PBE+U run on Ba2SnTiO6 (Fm-3m) finished: calculated largest energy gap near the Fermi level = 2.726 eV, calculated energy separation between the highest filled and lowest empty states = 2.726 eV
PBE0@PBE run on scotlandite (PbSO3) finished: calculated largest energy gap near the Fermi level = 5.096 eV, calculated energy separation between the highest filled and lowest empty states = 5.096 eV
r2SCAN+D3(BJ)-ATM run on SnPtS2Se2 (P3m1) finished: calculated largest energy gap near the Fermi level = 0.657 eV, calculated energy separation between the highest filled and lowest empty states = 0.657 eV
GFN1-xTB (tight binding) run on SnSi3C4 (R3m), In substituting for Sn, 1 in 4 finished: calculated largest energy gap near the Fermi level = 1.446 eV, calculated energy separation between the highest filled and lowest empty states = 0.000 eV
DFT-PBEsol run on ZrTiO4 (Pmc2_1), N_O (next to 1 Ti and 2 Zr), on 1 of 16 sublattice sites finished: calculated largest energy gap near the Fermi level = 2.340 eV, calculated energy separation between the highest filled and lowest empty states = 0.311 eV [experiment: undoped ZrTiO4 (alloy, Pbcn): band gap = 3.65 eV (diffuse reflectance at room temperature)]
PBE0@PBE run on InYAl2N4 (P-42m) finished: calculated largest energy gap near the Fermi level = 3.149 eV, calculated energy separation between the highest filled and lowest empty states = 3.149 eV
DFT-HSE06 run on K6MnSe4 (P63mc), neutral Se vacancy (7-fold site), 44-atom cell finished: calculated largest energy gap near the Fermi level = 1.466 eV, total spin magnetic moment of the cell = 20 Bohr magnetons, largest local magnetic moment (spin contribution) = 4.439 Bohr magnetons
DFT (LDA) run on Pb2CdS2Se (P3m1) finished: calculated largest energy gap near the Fermi level = 0.379 eV, calculated energy separation between the highest filled and lowest empty states = 0.379 eV
rSCAN run on 3C-GeC finished: calculated largest energy gap near the Fermi level = 1.937 eV, calculated energy separation between the highest filled and lowest empty states = 1.937 eV
DFT-r2SCAN run on zincblende GaAs, Ga_As[0], 32-atom simulation cell (remark: doubtful: the moment doesn't fit the electron count, so bands are partly filled on this k-mesh) finished: calculated largest energy gap near the Fermi level = 0.553 eV, calculated energy separation between the highest filled and lowest empty states = 0.000 eV [experiment: undoped GaAs (F-43m): band gap = 1.4 eV (300 K)]
DFT-r2SCAN run on MoSSe (P-6m2) finished: calculated largest energy gap near the Fermi level = 0.739 eV, calculated energy separation between the highest filled and lowest empty states = 0.739 eV [experiment: MoSSe (Janus 1H monolayer, P3m1): optical gap = 1.75 eV (monolayer, 77 K, photoluminescence)]
DFT-PBEsol run on hexagonal GaN finished: calculated largest energy gap near the Fermi level = 1.892 eV, calculated energy separation between the highest filled and lowest empty states = 1.892 eV [experiment: band gap = 3.36 eV (300 K, direct)]
DFT-r2SCAN run on Cs3P2Cl9 (P-3m1), As_P, on 1 of 4 sublattice sites finished: calculated largest energy gap near the Fermi level = 2.376 eV, calculated energy separation between the highest filled and lowest empty states = 2.376 eV
PBE0@PBE run on Na6SnWO8 (P2), neutral O vacancy (site 4 of 4), 32-atom cell finished: calculated largest energy gap near the Fermi level = 3.631 eV, calculated energy separation between the highest filled and lowest empty states = 3.631 eV
HSE06@PBE run on InGa2AlO6 (R3) finished: calculated largest energy gap near the Fermi level = 4.324 eV, calculated energy separation between the highest filled and lowest empty states = 4.324 eV
r2SCAN+D3(BJ) run on zircon-type LuVO4 (I4_1/amd) finished: calculated largest energy gap near the Fermi level = 3.323 eV, calculated energy separation between the highest filled and lowest empty states = 3.323 eV [experiment: band gap = 3.87 eV (luminescence excitation spectra)]
DFT-PBEsol run on Al7P6As (Cm), neutral Al vacancy (site 3 of 7), 42-atom cell (remark: doubtful: the moment doesn't fit the electron count, so bands are partly filled on this k-mesh) finished: calculated largest energy gap near the Fermi level = 1.093 eV, calculated energy separation between the highest filled and lowest empty states = 0.000 eV
rSCAN run on Cd4Zn4SeTe7 (Pm), Al_Zn (site 2 of 4), x_Al = 25% finished: calculated largest energy gap near the Fermi level = 0.986 eV, calculated energy separation between the highest filled and lowest empty states = 0.000 eV
DFT (LDA) run on GeBi2Te4 (R3m), Pb_Bi (site 1 of 2), -1.5% biaxial strain in the (0001) plane (indexed on the ordered cell), 1 in 8 (remark: doubtful: the k-points may have missed a band edge, or a crossing of bands) finished: calculated largest energy gap near the Fermi level = 0.297 eV [experiment: undoped GeBi2Te4 (trigonal, R-3m): band gap = 0.19 eV]
PBEsol0 run on Cs2S3 (Cmc2_1) finished: calculated largest energy gap near the Fermi level = 3.129 eV, calculated energy separation between the highest filled and lowest empty states = 3.129 eV
DFT (LDA) run on GaAl4P5 (Cm), neutral P-on-Al antisite (site 2 of 4), 30-atom cell finished: calculated largest energy gap near the Fermi level = 0.659 eV, calculated energy separation between the highest filled and lowest empty states = 0.000 eV
DFT-HSE06 run on Al4Se3S (P3m1) finished: calculated largest energy gap near the Fermi level = 1.844 eV, calculated energy separation between the highest filled and lowest empty states = 1.844 eV
HSE03 run on BiSb3Te6 (Cm), neutral Te vacancy (site 6 of 6), 30-atom cell finished: calculated largest energy gap near the Fermi level = 0.419 eV, calculated energy separation between the highest filled and lowest empty states = 0.419 eV [experiment: undoped BiSb3Te6 (alloy, R-3m): band gap = 0.17 eV (FTIR absorption edge)]
DFT-PBE run on B2 CsCl, Cl_i[0], 32-atom simulation cell finished: calculated largest energy gap near the Fermi level = 3.454 eV, calculated energy separation between the highest filled and lowest empty states = 0.660 eV [experiment: undoped CsCl (CsCl type, Pm-3m): band gap = 8.3 eV (mostly low-temperature values)]
DFT-PBE run on inverse spinel MgGa2O4 (Imma), V_O[0] (next to 3 Ga and 1 Mg), 28-atom simulation cell finished: calculated largest energy gap near the Fermi level = 1.444 eV, calculated energy separation between the highest filled and lowest empty states = 1.444 eV
HSE06@PBE run on Hf3S5Se (P3m1) finished: calculated largest energy gap near the Fermi level = 1.410 eV, calculated energy separation between the highest filled and lowest empty states = 1.410 eV [experiment: Hf3S5Se (alloy, P-3m1): band gap = 1.73 eV (300 K, optical absorption edge)]
PBE0 run on HgCdSeTe (R3m) finished: calculated largest energy gap near the Fermi level = 0.957 eV, calculated energy separation between the highest filled and lowest empty states = 0.957 eV
PBE0@PBE run on Ga2TeSe (P-6m2), Se_Te[0], 32-atom simulation cell finished: calculated largest energy gap near the Fermi level = 1.438 eV, calculated energy separation between the highest filled and lowest empty states = 1.438 eV [experiment: GaTe0.5Se0.5 (alloy, monoclinic, C2/m): band gap = 1.8 eV (nanostructure, photoluminescence)]
vdW-DF-cx run on SiC (P3m1), neutral Si interstitial, 40-atom cell (remark: doubtful) finished: calculated largest energy gap near the Fermi level = 0.258 eV [experiment: undoped SiC (hexagonal, P63mc): band gap = 2.86 eV (single crystal)]
mBJ run on ScAlTa2O8 (Imm2), P_O (site 1 of 4), on 1 of 24 sublattice sites (remark: doubtful) finished: calculated largest energy gap near the Fermi level = 2.356 eV
DFT-PBEsol run on SnSiO4 (Cmmm), +1.5% biaxial strain in the (010) plane, {110} in the parent tetragonal cell finished: calculated largest energy gap near the Fermi level = 1.694 eV, calculated energy separation between the highest filled and lowest empty states = 1.694 eV
DFT-PBE run on BaNa2S2 (P-3m1), Se_S, on 1 of 12 sublattice sites finished: calculated largest energy gap near the Fermi level = 2.937 eV, calculated energy separation between the highest filled and lowest empty states = 2.937 eV